Task: estimate the DFT-r2SCAN result for Na2SrMnV2O8 (space group No. 14).
Answer: volume 13.0 Å³ per atom
As measured, it has a volume of 13.29 Å³/atom (293 K, diffraction).

Task: estimate the DFT-r2SCAN result for DyTl (space group No. 221).
Answer: volume 26.8 Å³ per atom
In the lab, DyTl (Pm-3m) shows a volume of 26.22 Å³/atom (diffraction).

Task: estimate the DFT-r2SCAN result for NaAg(NO2)2 (space group No. 43).
Answer: volume 13.7 Å³ per atom
As measured, it has a volume of 14.39 Å³/atom (diffraction).

Task: estimate the r²SCAN+rVV10 result for CsPdGaSe3 (space group Cmcm).
Answer: volume 32.6 Å³ per atom

Q: What does DFT-PBE give for ZrNi2ZnSb2 (space group P-4m2)?
A: The volume is 18.7 Å³ per atom.

Task: estimate the DFT-r2SCAN result for ZrCu2P2 (space group No. 164).
Answer: volume 15.4 Å³ per atom

Q: What does r²SCAN+rVV10 give for CsAgF3 (space group No. 140)?
A: The volume is 17.4 Å³ per atom.
In the lab, CsAgF3 (I4/mcm) shows a volume of 17.94 Å³/atom (diffraction).

Task: estimate the DFT-HSE06 result for LiAlSe2 (space group No. 26).
Answer: volume 23.1 Å³ per atom